Simulation summary

SrCo₂Ge₂ in No. 139
functional: G₀W₀@r2SCAN
G0W0 electron lifetime at 2 eV: 4.6 fs
electron IMFP at 2 eV (G0W0): 2.6 nm
electron IMFP at 5 eV (G0W0): 1.3 nm
inelastic lifetime τ of 2 eV holes in the G0W0 approximation: 3.2 fs
hot-hole inelastic mean free path λh at 2 eV from one-shot GW: 0.4 nm

olivine LiCoAsO₄
functional: r2SCAN+U
E_form: -1.71 eV atom⁻¹

cubic SnO₂ in No. 205
functional: r²SCAN
κL along a at 300 K (BTE, r2SCAN): 19.98 W/m-K
b-axis κl at T = 300 K obtained by solving the BTE with the r²SCAN functional: 19.98 W/m-K
κL along c at 300 K (r2SCAN-BTE): 19.98 W/m-K
r2SCAN BTE mean free path Λ50 at 50% thermal conductivity accumulation at 300 K: 47.4 nm
κL (avg., isotopically pure, 300 K, r2SCAN-BTE): 20.66 W/m-K
Γ_4ph/Γ_total of heat-carrying phonons at 300 K (r2SCAN, BTE): 2.0 %
experiment: SnO2 (P42/mnm): thermal conductivity = 98 W/(m K) (along c, 300 K); SnO2 (rutile, P42/mnm): thermal conductivity = 55 W/(m K) (in the basal plane)

Na₃AlF₆ in No. 14
functional: a fit to the RPA's screening (on r2SCAN's bands)
range-separation parameter μ: 1.48 Å⁻¹